Simulation summary

[rev-vdW-DF2] FeSe (ferrous selenide) [Cmme], +3% uniaxial strain parallel to [010]: lattice constant a = 5.105 Å, lattice constant b = 5.335 Å, lattice constant c = 5.479 Å, density = 6.001 g/cm³, mean distance to the nearest neighbour = 2.336 Å, shortest distance from Fe to its first shell of neighbours = 2.336 Å; vs experiment: FeSe (Cmme): a = 5.309, b = 5.331, c = 5.487 Å (50 K, neutron powder diffraction, on the paper's own axes); unstrained FeSe (P4/nmm): density 6.7 g/cm³ (300 K)
[PBE0@PBE] SnHgS2 [P-6m2]: calculated band gap = 1.54 eV